Formula & Symmetry & System & Method & Remark & Result & lab value \\
\hline
Ca2PbSi3O9 & P-1 & - & r2SCAN & - & calculated energy band gap 4.95 eV & - \\
Co4Ga3Ge & P4/mmm & - & r2SCAN & the magnetic order is undecided & maximum on-site magnetic moment 0.89 Bohr magnetons; Js 0.20 T; abs(P(EF)) 10 %; energy by which FM order is favored over the best competing order -7 meV per magnetic atom & - \\
TlNi3Se3 & R-3 & (0001) slab, spin polarization neglected & r2SCAN & - & γ_surf 0.18 J/m2 & - \\
Ni2V4O9 & Cc & - & r²SCAN+U & - & shear modulus 89 GPa; Young's modulus 234 GPa & - \\
InTaSe2 & P-6m2 & - & PBEsol & - & ΔEf -0.67 eV atom⁻¹ & - \\
NbSe4 & P4/mcc & (110) slab & r2SCAN & - & workfunction 4.20 eV & - \\
Nb3W & Fm-3m & (210) slab & r2SCAN & - & γ_surf 2.75 J/m2 & - \\
Zr5Pb3 & P63/mcm & (0001) slab & r2SCAN & - & r2SCAN molecular adsorption energy of H2 -0.29 eV & - \\
La3ZnSi3 & Cmcm & (010) slab & r2SCAN & on (010), C next to La, H to La and Si & dissociative adsorption barrier of gas-phase CH4 (r2SCAN) 0.598 eV; DFT-r2SCAN reaction barrier for CH4 dissociation from the adsorbed molecular precursor 0.78 eV; r2SCAN saddle-point energy for CH4 dissociation 0.60 eV; CH4 dissociated-state energy with the fragments next to each other (r2SCAN meta-GGA) -0.09 eV & - \\
LiY3Zn2 & P-3m1 & (01-13) slab & r2SCAN & - & γ_surf 1.19 J/m2 & - \\
SmAsTe & Pnma & - & HSE06+D3 & - & volume 24.7 Å3/atom & volume 25.89 Å³/atom (293 K, diffraction) \\
Hf3Fe2Si3 & Cmcm & - & LDA & - & calculated energy band gap 0.00 eV & - \\
Pb2SbI & R-3m & - & r²SCANh & - & net magnetization 0.00 μB per atom & - \\
CrMnCoSi & F-43m & - & r2SCAN & - & volume 11.2 Å3/atom & - \\
RuGa2 & Fddd & - & HSE06 & - & calculated direct band gap 1.52 eV; calculated band gap in the presence of spin-orbit coupling 0.59 eV & band gap 0.42 eV (thermal gap) \\
ordered PbSe0.25S0.75 & R-3m & - & r²SCAN+rVV10 & - & calculated energy band gap 0.59 eV & - \\
NaBaCa & P4/nmm & - & r²SCAN+rVV10 & - & shear modulus 7 GPa; Young's modulus 18 GPa & - \\
Zr8N & P-3m1 & spin polarization neglected & r2SCAN & - & mass per unit volume 6.42 g/cm³; cohesive energy Ec 6.04 eV atom⁻¹; electronic density of states at the Fermi level N(EF) 0.629 per eV per atom & - \\
ScZrN2 & R-3m & - & r²SCAN+rVV10 & - & net magnetization 0.00 μB per atom & - \\
Y5Mg24 & I-43m & (110) surface & RPBE & - & ΔE_ads(OH) at the RPBE level -1.99 eV; Cl adsorption energy (RPBE) -2.47 eV; E_ads(Cl) − E_ads(OH) (RPBE) -0.478 eV & - \\
CaHf3N4 & Cmmm & (100) slab & r2SCAN & - & γ_surf 1.40 J/m2 & - \\
CaRh4Ge6 & I-42m & He_{i} defect & r2SCAN & - & interstitial helium binding energy -1.45 eV; volume occupied by a single inserted He atom 4.0 Å³; change in total cell magnetisation on addition of one helium atom 0.00 Bohr magnetons & - \\
orthorhombic yttrium manganite & - & - & r2SCAN & - & shear modulus 80 GPa; Young's modulus 208 GPa & - \\
thallium bismuth telluride (TlBiTe2) & R-3m & start: r²SCAN & G0W0 from r²SCAN & - & lowest direct r2SCAN+G0W0 bandgap 0.88 eV; ΔEg (direct minus fundamental, G0W0 from r²SCAN) 0.00 eV & - \\
Hf7NbN8 & Fm-3m & - & r2SCAN & - & bulk elastic modulus 284 GPa & - \\
Lu2RhHg & P4/mmm & (102) surface & r2SCAN & - & workfunction 3.61 eV & - \\
Y3Fe2Si3 & Cmcm & - & r²SCAN, for its lowest face & - & surface energy 1.05 J/m2; work function Φ 2.81 eV & - \\
thallium gallium telluride (TlGaTe2) & I4/mcm & temperature: 300 & Boltzmann equation in r²SCAN & - & mean relative spectral width of the phonon modes at 300 K from Boltzmann transport theory at the r²SCAN level 17.27 % & - \\
AgSCN & R3m & - & r2SCAN & - & volume 22.7 Å3/atom & AgSCN (C2/c): volume 17.71 Å³/atom (diffraction) \\
Hf2FeGe2 & C2/m & - & r2SCAN & - & mass per unit volume 11.10 g/cm³; formation energy with respect to competing phases 40 meV atom⁻¹; cohesive energy Ec 5.60 eV atom⁻¹; electronic density of states at the Fermi level N(EF) 0.40 per eV per atom & - \\
Ge2Te3 & P-31c & - & r2SCAN & - & shear modulus 7 GPa; Young's modulus 18 GPa & - \\
Cu4HfTe4 & P-43m & v_{Cu}⁰ defect & r²SCAN+rVV10 & - & change in total supercell magnetisation on introducing a vacancy 0.00 Bohr magnetons & - \\